Compound, Space group, System, Theory, Cell volume per atom [Å^3/atom], measured
Na3Ba3As2Bi, P-62m, at p = 3 GPa, MACE-MPA-0+D3(BJ) (machine-learned potential), 28.5, -
TaFeSr2O6, P4/mmm, -, r²SCAN, 12.7, TaFeSr2O6 (P21/c): volume 12.57 Å³/atom (diffraction)
AlPtLaGe, Cmcm, +2% [010] uniaxial strain, MACE-MPA-0 (machine-learned potential), 21.4, -
PtCoTi6, I4/mmm, (001) in-plane biaxial strain of +2%, PBEsol, 15.4, -